Calculated properties

1. InAlC3N6 (No. 161): GGA-PBEsol mean electron mass 0.94 electron masses
2. Y4FeGa12 (Im-3m): GGA-PBE lattice constant a 8.608 Å [measured: a = 8.565 Å (298 K, diffraction)]
3. NaLuO2 (I41/amd), +0.75% biaxial strain in the (001) plane: GGA-PBE (remark: without LO-TO splitting) top optical phonon 437 cm⁻¹
4. CDP (CsH2PO4) (No. 11), ε_[001] = -1.5%, uniaxial: r²SCAN volume 14.4 Å³ per atom [measured: unstrained CsH2PO4 (P21/m): volume 14.67 Å³/atom (diffraction)]
5. In4Ag (No. 139): GGA-PBE bulk modulus 39 GPa
6. Al2Te3 (P61): PBE0@PBE calculated smallest direct gap 2.858 eV [measured: Al2Te3 (hexagonal, P63mc): band gap 2.3 eV]
7. Ni3CoSi8 (No. 123): GGA-PBEsol density of states within about 0.4 eV of the Fermi level 0.182 states/eV per atom
8. Sb2SSe2 (No. 156), P = 3 GPa: GW (G0W0 from PBE) (remark: doubtful: the step to a band edge, which was taken from another method's bands, may not hold here) calculated band gap 0.38 eV [measured: Sb2SSe2 (alloy, Pnma): band gap 1.25 eV (nanostructure, optical absorption)]
9. Ta2TiC2Si (I4mm): r²SCAN calculated band gap 0.00 eV
10. W3TaSi3Ge (No. 25), (100) biaxial strain, ε∥ = -2.4%, ε⊥ = 0: LDA density of states within about 0.2 eV of the Fermi level 0.505 states/eV per atom
11. ferroelectric orthorhombic hafnia, (010) biaxial strain, ε∥ = +2.4%, ε⊥ = 0: GGA-PBEsol static permittivity 26.1 [measured: HfO2 (orthorhombic ferroelectric, Pca21): static permittivity 30 (approximate value, polycrystalline film)]
12. B6N5As (No. 155): rev-vdW-DF2 (remark: doubtful) mean electron mass 0.73 electron masses
13. PdCs2I6 (No. 225), ε_[110] = -2%, uniaxial: GGA-PBEsol lowest optical phonon at the zone centre (negative if imaginary) 26.61 cm⁻¹
14. HgZn2Te3 (P3m1): GGA-PBEsol lattice constant a 4.393 Å, lattice constant c 10.81 Å, density 6.566 g/cm³, mean distance to the nearest neighbour 2.659 Å
15. Sn2PbBaO6 (No. 38), (001) biaxial strain, ε∥ = +1%, ε⊥ = 0: GGA-PBEsol mean distance to the nearest neighbour 2.170 Å, shortest distance from O to its first shell of neighbours 2.048 Å, longest distance from O to its first shell of neighbours 2.091 Å
16. Al2YN3 (No. 11): PET-OMat-S (machine-learned potential) volume 10.9 Å³ per atom
17. PdPt2CoSi4 (No. 6): SevenNet-0 (machine-learned potential) energy of formation -0.62 eV per atom
18. SnZrS2Se2 (No. 164), in the ZrTiS2Se2 lattice: vdW-DF calculated band gap 0.00 eV
19. Ga3Al2N3P2 (No. 160): rev-vdW-DF2 calculated band gap 0.00 eV
20. W2TiTa2C5 (No. 12): r²SCAN energy of formation -0.47 eV per atom
21. Nb5N6 (P63/mcm), -1% biaxial strain in the (11-20) plane: GGA-PBEsol (remark: doubtful) density of states within about 0.4 eV of the Fermi level 0.281 states/eV per atom
22. Au4Ni3 (No. 8), spins antiparallel between neighbouring (010) planes: LDA (remark: doubtful: a label or description may not fit the structure that was computed) density of states within about 0.4 eV of the Fermi level 1.257 states/eV per atom, largest spin moment on one atom 0.376 μB
23. NiFe (No. 221): GGA-PBE volume 11.6 Å³ per atom [measured: NiFe (P4/mmm): volume 11.49 Å³/atom (diffraction)]
24. ordered YTa0.5Nb0.5O4 (No. 5), +1.5% uniaxial deformation along [001], cell otherwise fixed: MACE-MPA-0 (machine-learned potential) (remark: without LO-TO splitting) top optical phonon 768 cm⁻¹
25. MoNb7N8 (P2/m): PET-OMat-S (machine-learned potential) volume 11.0 Å³ per atom
26. copper monosulfide (CuS) (No. 186): r²SCAN+D3(BJ) density of states within about 0.2 eV of the Fermi level 0.734 states/eV per atom, mean Fermi velocity 4.544 10⁵ m/s, energy relative to the P63/mmc structure 37.38 meV/atom
27. In5Al2N7 (R-3m): PET-MAD-S 1.6 (machine-learned potential) volume 11.4 Å³ per atom
28. LaBaC12 (No. 123): rev-vdW-DF2 density 3.340 g/cm³, mean distance to the nearest neighbour 1.566 Å, lattice constant a 4.384 Å, lattice constant c 10.87 Å, mean distance from the Ba site to its 16 nearest neighbours 3.049 Å
29. ordered Ba0.5Sr0.5TiO3 (No. 123): LAK volume 12.7 Å³ per atom
30. ordered Ga0.5Al0.5P0.5Sb0.5 (No. 156): GGA-PBE energy of formation -0.28 eV per atom
31. MoNiBa2Se6 (No. 225): revTPSS density of states within about 0.2 eV of the Fermi level 0.746 states/eV per atom, spin polarisation near the Fermi level 20.91 %, largest spin moment on one atom 1.091 μB
32. ordered Hg0.5Zn0.5Se0.5Te0.5 (No. 160), -2% equibiaxial strain in (10-10): r²SCAN energy relative to the unstrained cell 6.204 meV/atom, mean in-plane stress, positive in tension -1.681 GPa